Fe3Ga [Pm-3n], substitutional Pb impurity at the Ga site (Pb(Ga)), 1 in 8 | BEEF-vdW (remark: doubtful) | total spin moment per cell: 52.52 μ_B
CsAuI4O12 [C2] | HSE06 | calculated width of the largest electronic gap close to EF: 3.743 eV | calculated energy gap between occupied and unoccupied states: 3.743 eV [experimental value: band gap = 2.6 eV]
Bi4Se4I3Cl [Pm] | WC | directionally averaged hole effective mass (harmonic mean): 1.046 m₀
Au5Cu(010) slab [Amm2], 8.5 Å film | r²SCAN | mean nearest-neighbor separation: 2.657 Å | slab thickness between the outermost nuclei: 7.309 Å | min. internuclear distance: 2.500 Å
rock salt yttrium monosulfide(001) slab, 10.9 Å film | PET-OMat-S (machine-learned potential) | E_surf: 0.48 J m-2
Ta5Mo [P4/mmm] | PET-OMat-S (machine-learned potential) | volume per atom: 17.8 A^3/atom
Mo2N4TaW [C2], neutral interstitial C (C(i)), 24-atom cell | r²SCAN | maximum atomic displacement in the host lattice: 0.555 Å
Co9GdSi2 [I41/amd], substitutional Ni impurity at the Co site (Ni(Co)) (12-fold site), 1 in 18 | PBEsol | substitutional energy: -0.27 eV
PdNi4 [I4/m] | r²SCAN | unit-cell parameter a: 5.667 Å | lattice constant c: 3.581 Å | theoretical density: 9.852 g/cm^3 | mean nearest-neighbor separation: 2.462 Å | min. internuclear distance: 2.441 Å
La2YAlO6 [R-3], Ca substituting for Y, 1 in 4 | r²SCAN | unit-cell parameter a: 5.765 Å | lattice constant c: 13.60 Å | mean dopant–neighbour distance over the 6 closest atoms: 2.265 Å | atomic volume change ΔΩ/Ω0: 0.096 %
AlBBaF2O3 [P-62c] | r²SCAN | unit-cell parameter a: 4.887 Å | lattice constant c: 9.372 Å [experimental value: a = 4.888, c = 9.403 Å (single crystal, 296 K, single-crystal X-ray diffraction)]
NbPt [P4/mmm], substitutional Zr impurity at the Nb site (Zr(Nb)), 1 in 16 | PBEsol | substitutional energy: -0.44 eV
Al7Ba2Ge [P-4m2] | r²SCAN | DOS within ~0.4 eV of EF: 0.261 states/eV per atom
AuCaPd [C2/m], substitutional Cd impurity at the Au site (Cd(Au)), 1 in 12 | r²SCAN | substitutional energy: 0.48 eV
Ti2CF2 [P-3m1], sheet, 1 layer | PET-MAD-S 1.6 (machine-learned potential) (remark: doubtful: it includes the strain energy of another functional's geometry) | formation enthalpy: -2.46 eV/atom
Ag3F7Ti [R3m], substitutional vanadium impurity at the Ti site, 1 in 4 | optB88-vdW | total spin moment per cell: 1 μ_B | largest local magnetic moment (spin contribution): 0.979 μ_B